Computed values

According to r²SCAN+D3(BJ), 1T-SnSe2 in P-3m1 has a lowest Γ-point phonon frequency excluding acoustic modes (imaginary reported as negative) of 122.7 cm-1 and a lattice thermal conductivity perpendicular to the c axis at room temperature of 9.753 W/mK. When it is measured, the thermal conductivity is 6.9 W/(m K) (single crystal, in the basal plane, 300 K, laser flash).
According to rVV10, HfZrSnTe6 in P3m1 has an electronic density of states near the Fermi level (within about 0.2 eV) of 0.349 states/eV per atom, a VRH shear modulus G of 13.13 GPa, a Hill Young's modulus E_H of 34.20 GPa, an elastic modulus C11 of 65.85 GPa, an elastic modulus C12 of 21.86 GPa and an elastic modulus C13 of 15.33 GPa.